First-principles data

PET-OMAD-S (machine-learned potential) run on Ba₆SrMg₂Ca₃ intermetallic (Imm2, orthorhombic) finished: mean atomic volume = 44.3 Å³/atom
SCAN run on hafnium zirconium nitride (Hf₃ZrN) (Pm3̄m, cubic) finished: mean atomic volume = 18.1 Å³/atom
HISS run on PdNiGeSi (Pmc2₁, orthorhombic) finished: mean atomic volume = 13.7 Å³/atom
CAM-B3LYP run on magnesium silver zirconium selenide (MgAg₂ZrSe₄) (I4̄2m, tetragonal) finished: mean atomic volume = 28.1 Å³/atom
r2SCAN+D3(BJ) run on HfSnS4 (P3m1), +1.5% biaxial strain in the (0001) plane finished: mean atomic volume = 23.2 Å³/atom
PET-MAD-S 1.6 (machine-learned potential) run on Mo₂Al intermetallic (I4/mcm, tetragonal) finished: mean atomic volume = 15.3 Å³/atom
HISS run on Ba₂Y₂LiAg₃ intermetallic (I4mm, tetragonal) finished: mean atomic volume = 29.9 Å³/atom
CAM-B3LYP run on BaSr2CoSi2O8 (P-3m1) (remark: doubtful: the result may have an error that comes from the set-up or the analysis) finished: mean atomic volume = 13.3 Å³/atom
HSE run on W₂Mo₂Si₇Ge (I4mm, tetragonal) finished: mean atomic volume = 13.5 Å³/atom
r²SCAN run on Pt₃In intermetallic (R3̄m, rhombohedral) finished: mean atomic volume = 16.2 Å³/atom [lab value: Pt3In (Pm-3m): volume 15.86 Å³/atom (diffraction)]
HSE run on cesium zinc phosphide (CsZnP) (P6₃/mmc, hexagonal) finished: mean atomic volume = 28.7 Å³/atom
r²SCAN run on copper tin sulfide (Cu₂SnS₃) (Cc, monoclinic), at a pressure of 6 GPa finished: mean atomic volume = 18.7 Å³/atom [lab value: Cu2SnS3 (Cc) at ambient pressure: volume 20.11 Å³/atom (diffraction)]
r²SCAN run on yttrium scandium germanide (YScGe₂) (Amm2, orthorhombic) finished: mean atomic volume = 21.0 Å³/atom
r2SCAN+D3(BJ)-ATM run on Ruddlesden–Popper Sr3Ti2O7 (I4/mmm), +0.8% biaxial strain in the (001) plane finished: mean atomic volume = 13.0 Å³/atom [lab value: unstrained Sr3Ti2O7 (I4/mmm): volume 12.92 Å³/atom (diffraction)]
r²SCAN run on VMoSi4 (C2/m) finished: mean atomic volume = 13.0 Å³/atom
PET-OMat-S+D3(BJ) (machine-learned potential) run on trigonal Se (P3121), +4.5% biaxial strain in the (0001) plane finished: mean atomic volume = 27.0 Å³/atom [lab value: unstrained Se (P3121): volume 26.10 Å³/atom (diffraction)]
DFT-LDA run on barium calcium tungsten oxide (Ba₂CaWO₆) (C2/m, monoclinic), uniaxial [001] strain of -2% finished: mean atomic volume = 14.1 Å³/atom [lab value: unstrained Ba2CaWO6 (I4/m): volume 14.81 Å³/atom (diffraction)]
MACE-MPA-0 (machine-learned potential) run on SrCaCdAsSb (Cmc21) finished: mean atomic volume = 29.5 Å³/atom
HSE run on tungsten tantalum carbide (WTaC₂) (P3̄m1, trigonal) finished: mean atomic volume = 10.6 Å³/atom
GGA-PBEsol run on ZrTiGeSi₃ (C2, monoclinic) finished: mean atomic volume = 15.5 Å³/atom
HSE run on Ti₂NbAl₉ intermetallic (Fmmm, orthorhombic) finished: mean atomic volume = 15.7 Å³/atom
r2SCAN+rVV10+SOC run on Mo₄W₅ intermetallic (P3̄m1, trigonal) finished: mean atomic volume = 15.7 Å³/atom
HSE run on ZrTi₄Mn intermetallic (P1̄, triclinic) finished: mean atomic volume = 16.8 Å³/atom
HSE run on Na₂InSbI₆ (R3, rhombohedral) finished: mean atomic volume = 42.0 Å³/atom
DFT-LDA run on IrGa₂ intermetallic (Immm, orthorhombic) finished: mean atomic volume = 16.5 Å³/atom [lab value: IrGa2 (Cmcm): volume 15.32 Å³/atom (diffraction)]
r²SCAN run on Ga₂TeS₂ (I4₁md, tetragonal) finished: mean atomic volume = 26.1 Å³/atom
r2SCAN-L run on cadmium mercury zinc sulfide (CdHgZn₄S₆) (P3m1, trigonal) finished: mean atomic volume = 21.7 Å³/atom
SG4 run on ZrAgIn intermetallic (Cmcm, orthorhombic) finished: mean atomic volume = 19.9 Å³/atom
r2SCAN+D3(BJ) run on BiSbSe₃ (Pmn2₁, orthorhombic) finished: mean atomic volume = 28.1 Å³/atom
LDA+U run on zirconium titanium oxide (ZrTi₂O₆) (Cm, monoclinic) finished: mean atomic volume = 11.4 Å³/atom
PET-MAD-S 1.6 (machine-learned potential) run on lithium sodium molybdenum selenide (LiNaMoSe₄) (I4̄, tetragonal) finished: mean atomic volume = 32.1 Å³/atom
BLYP run on barium vanadium nitride (BaVN₃) (Cmcm, orthorhombic), at a pressure of 4 GPa finished: mean atomic volume = 16.1 Å³/atom